Computed values

Task: estimate the SCAN result for the titanium chromium nitride TiCr₃N₄ in #221.
Answer: electronic density of states near the Fermi level (within about 0.2 eV) 0.158 states/eV per atom, DOS spin polarization near EF -51.36 % and largest single-site spin moment (m_max) 2.665 Bohr magnetons

In the lab, Cs2O (R-3m) shows a volume of 33.10 Å³/atom (diffraction).
Task: estimate the PET-MAD-S 1.6 (machine-learned potential) result for anti-CdCl2-type Cs₂O (remark: doubtful: it relaxed to a cell whose proportions differ from the given one's by over 8%).
Answer: cell volume per atom 32.8 Å^3/atom

Q: What does r²SCAN give for the hafnium tungsten nitride HfWN₂ in #187 (+4.5% biaxial strain in the (0001) plane)?
A: The length of lattice vector a is 3.077 angstrom, the cell parameter along the c axis is 5.526 angstrom, the volumetric mass density is 14.30 g/cm³, the average nearest-neighbor distance is 2.224 angstrom, the smallest first-neighbour distance of nitrogen is 2.196 angstrom and the longest N–neighbour distance in the first coordination sphere is 2.581 angstrom.

Q: What does PBE+D3(BJ) give for Mo3 Se4 Te4 Ti1 in #156?
A: The volumetric mass density is 7.294 g/cm³, the average nearest-neighbor distance is 2.612 angstrom, the length of lattice vector a is 3.408 angstrom, the cell parameter along the c axis is 26.30 angstrom and the ⟨d⟩ from the Ti site to its 6 NNs is 2.642 angstrom.

Q: What does PBEsol give for Ge3 Ni3 Pd1 Si1 in #6?
A: The cell volume per atom is 13.5 Å^3/atom.

Experiment gives unstrained ZnS (zinc blende, F-43m) a band gap of 3.68 eV (direct, bulk).
Task: estimate the PBEsol result for cubic ZnS (+0.5% biaxial strain in the (111) plane).
Answer: calculated energy gap 2.02 eV

Q: What does rev-vdW-DF2 give for trigonal Se in #154?
A: The CBM effective mass is 0.10 m_0.

Task: estimate the PBEsol0 result for Ge1 Mg2 O6 Ti1 in #146.
Answer: calculated energy gap 5.74 eV

Q: What does PBE+D3 give for the gallium aluminum arsenide Ga₂AlAs₃ in #44?
A: The cell volume per atom is 23.3 Å^3/atom.

Q: What does LDA give for the Mn-Fe-Pt-Co compound MnFe₂Pt₄Co₅ in #47?
A: The electronic density of states near the Fermi level (within about 0.4 eV) is 1.352 states/eV per atom, the DOS spin polarization near EF is 0.51 % and the largest single-site spin moment (m_max) is 2.684 Bohr magnetons.

Q: What does PBEsol give for the W-Ru compound W₇Ru in #115 (remark: doubtful)?
A: The electronic density of states near the Fermi level (within about 0.2 eV) is 0.686 states/eV per atom.

Q: What does PBE+U give for the samarium nickel chromium oxide Sm₃NiCrO₈ in #2?
A: The cell volume per atom is 13.1 Å^3/atom.

Task: estimate the vdW-DF2 result for Hf1 O8 Si1 Zr2 in #6.
Answer: cell volume per atom 12.3 Å^3/atom

Q: What does LDA give for the rubidium scandium aluminum oxide Rb₆ScAlO₆ in #8?
A: The orientationally averaged effective hole mass (harmonic average) is 3.917 m_0.

Task: estimate the r²SCAN result for Zn5S3SeTe in Imm2 (-1% biaxial strain in the (001) plane).
Answer: longest S–neighbour distance in the first coordination sphere 2.358 angstrom and strain along the (001) plane normal 1.194 %

Q: What does LDA give for Nb1 S4 Te4 W3 in #156 (remark: doubtful)?
A: The electronic density of states near the Fermi level (within about 0.4 eV) is 0.265 states/eV per atom.

Task: estimate the r²SCAN result for the mercury zinc sulfide HgZn₂S₃ in #156 (-1% biaxial strain in the (0001) plane).
Answer: strain along the (0001) plane normal 0.675 %

Task: estimate the HSE06 result for an ultrathin sheet of lead sulfide PbS.
Answer: ionization potential 4.71 eV

Experiment gives CaTiO3 (orthorhombic perovskite, Pnma) a smallest direct gap of 3.5 eV (Gamma-Gamma, approximate).
Q: What does r2SCAN+rVV10 give for cubic perovskite CaTiO₃?
A: The calculated direct band gap is 2.802 eV.

Experiment gives SrZn2As2 (P-3m1) a = 4.223, c = 7.268 Å (powder X-ray diffraction).
Q: What does PBEsol give for the strontium zinc arsenide SrZn₂As₂ in #164?
A: The volumetric mass density is 5.619 g/cm³, the average nearest-neighbor distance is 2.636 angstrom, the length of lattice vector a is 4.182 angstrom, the cell parameter along the c axis is 7.183 angstrom and the ⟨d⟩ from the As site to its 4 NNs is 2.535 angstrom.

Measurements on WSSe (P3m1) find an optical gap of 1.84 eV (film, 1 layer, photoluminescence band centre).
Q: What does PBE0@PBE give for 2H-WSSe in #186?
A: The calculated energy gap is 1.89 eV.

Task: estimate the SevenNet-l3i5 (machine-learned potential) result for Ag5NiSn2 in Pmm2.
Answer: min. optical phonon freq. at Γ (imag. as negative) 32.44 1/cm

Task: estimate the SCAN result for Hf2ZrNb3N6 in P3m1.
Answer: electronic density of states near the Fermi level (within about 0.4 eV) 0.366 states/eV per atom

Task: estimate the PBEsol result for the niobium titanium oxide NbTi₃O₈ in #10.
Answer: relative energy vs. the C2/m polymorph -0.84 meV atom⁻¹